DFT results

| crystal | symmetry | system | method | result | measured |
|---|---|---|---|---|---|
| tetragonal CrRh2Pb intermetallic | I4/mmm | +2% (001) biaxial strain | optB88-vdW | density of states within about 0.4 eV of the Fermi level 0.706 states/eV per atom; largest spin moment on one atom 3.026 μB | - |
| ZnV2O4 | I41/amd | +2% biaxial strain in the (100) plane | BEEF-vdW | density of states within about 0.4 eV of the Fermi level 0.609 states/eV per atom; largest spin moment on one atom 1.659 μB | unstrained ZnV2O4 (I41/amd): ordered moment = 0.65 μB (for V, 1.8 K, neutron powder diffraction) |
| orthorhombic ruthenium germanide RuGe2 | Cmce | - | GGA-PBEsol | density of states within about 0.4 eV of the Fermi level 0.595 states/eV per atom | - |
| trigonal Sb3Ga3N5As | P3m1 | +0.5% (0001) biaxial strain | r2SCAN+D3(BJ) | density of states within about 0.4 eV of the Fermi level 0.211 states/eV per atom; energy relative to the unstrained cell 0.518 meV/atom; mean in-plane stress, positive in tension 1.221 GPa | - |
| Zr2NiSi3 | Fmmm | - | GGA-PBEsol | density of states within about 0.4 eV of the Fermi level 0.282 states/eV per atom | - |
| PbGe8C7 | P3m1 | - | DFT-LDA | density of states within about 0.4 eV of the Fermi level 0.215 states/eV per atom | - |
| trigonal V2Cr4C3N3 | P3m1 | - | r²SCAN | density of states within about 0.4 eV of the Fermi level 0.376 states/eV per atom; shear modulus (Hill average) 245.0 GPa; Young's modulus (Hill average) 597.6 GPa; elastic constant C11 627.2 GPa; elastic constant C12 207.8 GPa; elastic constant C13 169.6 GPa | - |
| tetragonal lutetium nickel silicide LuNi2Si3 | I4/mmm | at the lattice parameters of ScNi2Si3 | GGA-PBEsol | density of states within about 0.4 eV of the Fermi level 0.451 states/eV per atom | - |